DFT results

1. tetragonal Mn$_{3}$N$_{2}$ (space group I4/mmm), [001] axis strained uniaxially by -1.5%: GGA-PBEsol (remark: not the ground state) DOS within ~0.2 eV of E$_{F}$ 0.743 states/eV per atom, spin polarisation near the Fermi level -21.76 %, max. atomic spin moment m$_{s}$ 2.655 Bohr magnetons, E$_{strained}$ − E$_{unstrained}$ 2.501 meV per atom, uniaxial stress (tension positive) -5.540 GPa [expt.: unstrained Mn3N2 (I4/mmm): ordered moment 3.4 μB (for Mn, 11 K, neutron powder diffraction)]
2. hexagonal Zr$_{2}$S (space group P6$_{3}$/mmc), under 2.5 GPa pressure: r2SCAN+SOC DOS within ~0.2 eV of E$_{F}$ 0.384 states/eV per atom
3. WRu5Si4 (space group P4/mmm): HSE (remark: doubtful) DOS within ~0.2 eV of E$_{F}$ 0.212 states/eV per atom
4. orthorhombic Sn$_{2}$La$_{2}$ZnMg (space group Immm): r²SCAN DOS within ~0.2 eV of E$_{F}$ 0.459 states/eV per atom, Hill shear modulus 34.11 GPa, E$_{VRH}$ 84.79 GPa, Poisson's ratio from the Hill-averaged bulk and shear moduli 0.243, longitudinal sound speed in the polycrystalline material 4.073 km s⁻¹, transverse elastic wave velocity in the polycrystal 2.374 km s⁻¹
5. Ti3Co2NiSi3 (space group Amm2): r²SCAN DOS within ~0.2 eV of E$_{F}$ 0.644 states/eV per atom
6. cubic YSb (space group Pm-3m), at the lattice parameters of LaSb: GGA-PBEsol DOS within ~0.2 eV of E$_{F}$ 0.935 states/eV per atom
7. monoclinic IrMn$_{2}$ (space group C2/m): GGA-PBEsol DOS within ~0.2 eV of E$_{F}$ 0.996 states/eV per atom
8. rhombohedral In$_{4}$GaP$_{4}$Bi (space group R3m): GGA-PBEsol DOS within ~0.2 eV of E$_{F}$ 0.148 states/eV per atom
9. In2AsP (space group P4/mmm): PBEsol+SOC DOS within ~0.2 eV of E$_{F}$ 0.584 states/eV per atom
10. rocksalt ZrC: SCAN DOS within ~0.2 eV of E$_{F}$ 0.135 states/eV per atom
11. tetragonal Al$_{3}$Cd$_{4}$MgBa$_{2}$ (space group P-4m2): HSE DOS within ~0.2 eV of E$_{F}$ 0.505 states/eV per atom
12. orthorhombic NbHf$_{2}$Sb (space group Ama2), at the lattice parameters of Ti$_{2}$NbSb: DFT-LDA DOS within ~0.2 eV of E$_{F}$ 1.086 states/eV per atom